Simulation summary

orthorhombic Ga$_3$PAs$_2$ (Imm2), -2.25% uniaxial strain along [001] by PET-OMAD-S (machine-learned potential) (remark: without LO-TO splitting) => highest zone-center phonon frequency 354 cm⁻¹
Ba2TiSnO6 (Fm-3m), at 6 GPa by PET-OMat-S (machine-learned potential) (remark: without LO-TO splitting) => highest zone-center phonon frequency 755 cm⁻¹
cubic CsS$_2$O$_6$ (Fd-3m) by MACE-MPA-0 (machine-learned potential) (remark: without LO-TO splitting) => highest zone-center phonon frequency 702 cm⁻¹
tetragonal ZrCuSi$_2$ (P4/nmm), -3% biaxial strain in the (001) plane, other dimensions held by PET-MAD-S 1.6 (machine-learned potential) (remark: without LO-TO splitting) => highest zone-center phonon frequency 404 cm⁻¹
rhombohedral ordered Ga$_{0.5}$Al$_{0.5}$N (R-3m) by PBEsol (remark: without LO-TO splitting) => highest zone-center phonon frequency 683 cm⁻¹
fluorite PrO$_2$, at 4 GPa by PET-OMat-S (machine-learned potential) (remark: without LO-TO splitting) => highest zone-center phonon frequency 396 cm⁻¹
trigonal HgZnSSe (P3m1) by LDA (remark: without LO-TO splitting) => highest zone-center phonon frequency 325 cm⁻¹
orthorhombic Hg$_3$Ag$_3$P$_2$ (Pmmm) by SevenNet-0 (machine-learned potential) (remark: without LO-TO splitting) => highest zone-center phonon frequency 355 cm⁻¹
TaWMoNi (F-43m) by EAM (force field) (remark: without LO-TO splitting) => highest zone-center phonon frequency 206 cm⁻¹
MoSeTe, sheet, +1.5% biaxial strain in its plane by LDA (remark: without LO-TO splitting) => highest zone-center phonon frequency 327 cm⁻¹
HgBaBi (P-6m2) by PBE (remark: without LO-TO splitting) => highest zone-center phonon frequency 100 cm⁻¹
VTaGe2Si2 (C2) by SevenNet-0 (machine-learned potential) (remark: without LO-TO splitting) => highest zone-center phonon frequency 322 cm⁻¹
monoclinic YInAlN$_3$ (C2/m) by PBEsol (remark: without LO-TO splitting) => highest zone-center phonon frequency 627 cm⁻¹
trigonal ordered Cd$_{0.5}$Zn$_{0.5}$O (P3m1), +1% biaxial strain in the (0001) plane by PBE (remark: without LO-TO splitting) => highest zone-center phonon frequency 499 cm⁻¹
trigonal CdSiCS (P3m1) by PBEsol (remark: without LO-TO splitting) => highest zone-center phonon frequency 645 cm⁻¹
trigonal ordered Mg$_{0.5}$Zn$_{0.5}$O (P3m1) by MACE-MPA-0 (machine-learned potential) (remark: without LO-TO splitting) => highest zone-center phonon frequency 507 cm⁻¹
Al2NP (R3m), +1.6% uniaxial strain along [1-100] by PET-OMat-S (machine-learned potential) (remark: without LO-TO splitting) => highest zone-center phonon frequency 631 cm⁻¹
tetragonal lanthanum oxychloride (P4/nmm), +1.5% biaxial strain in the (100) plane by PBE (remark: without LO-TO splitting) => highest zone-center phonon frequency 446 cm⁻¹
GeSi3 (P3m1), +2.4% biaxial strain in the (0001) plane by Tersoff (force field) (remark: without LO-TO splitting) => highest zone-center phonon frequency 499 cm⁻¹ [observed: Si0.75Ge0.25 (diamond-type random alloy, Fd-3m): highest zone-centre phonon 502 cm⁻¹ (film, 300 K, Raman scattering)]
In4AlN3P2 (R3m) by PET-OMat-S (machine-learned potential) (remark: without LO-TO splitting) => highest zone-center phonon frequency 690 cm⁻¹
gallium phosphide (GaP) by r²SCAN (remark: without LO-TO splitting) => highest zone-center phonon frequency 362 cm⁻¹ [observed: highest zone-centre phonon 367 cm⁻¹ (zinc blende, Raman spectroscopy)]
BaCaHf2O6 (P4/mmm) by PBEsol (remark: without LO-TO splitting) => highest zone-center phonon frequency 808 cm⁻¹
trigonal BAlAsSb (P3m1) by PET-MAD-S 1.6 (machine-learned potential) (remark: without LO-TO splitting) => highest zone-center phonon frequency 557 cm⁻¹
tetragonal ordered Rb$_{0.5}$K$_{0.5}$Cl (P4/mmm) by PBE (remark: without LO-TO splitting) => highest zone-center phonon frequency 172 cm⁻¹
KHF2 (I4/mcm), +1.2% biaxial strain in the (110) plane by LDA (remark: without LO-TO splitting) => highest zone-center phonon frequency 1754 cm⁻¹ [observed: unstrained KHF2 (I4/mcm): highest zone-centre phonon 1450 cm⁻¹ (infrared absorption between 90 and 293 K)]
trigonal ordered HgSe$_{0.5}$Te$_{0.5}$ (P3m1) by PBEsol (remark: without LO-TO splitting) => highest zone-center phonon frequency 161 cm⁻¹
B1 lead telluride, +1.5% uniaxial strain along [111] by CHGNet 0.3.0 (machine-learned potential) (remark: without LO-TO splitting) => highest zone-center phonon frequency 27 cm⁻¹ [observed: unstrained PbTe (Fm-3m): highest zone-centre phonon 31.7 cm⁻¹ (a transverse optical mode, at 300 K)]
orthorhombic Tl$_2$InCl$_3$ (Cmmm) by PET-MAD-S 1.6 (machine-learned potential) (remark: without LO-TO splitting) => highest zone-center phonon frequency 129 cm⁻¹
indium phosphide (InP), +2% uniaxial strain along [111] by PBE+D3(BJ) (remark: without LO-TO splitting) => highest zone-center phonon frequency 296 cm⁻¹ [observed: unstrained InP (zinc blende (B3), F-43m): highest zone-centre phonon 306.9 cm⁻¹ (confocal micro-Raman)]
Ru3Pd2Ge2Si3 (Cmmm) by PBEsol (remark: without LO-TO splitting) => highest zone-center phonon frequency 318 cm⁻¹
Sb$_2$SeTe$_2$, sheet by PET-OMat-S (machine-learned potential) (remark: without LO-TO splitting) => highest zone-center phonon frequency 175 cm⁻¹
molybdenum diselenide (MoSe$_2$), sheet, -1.2% uniaxial strain in its plane, at right angles to a shortest lattice vector by LDA (remark: without LO-TO splitting) => highest zone-center phonon frequency 360 cm⁻¹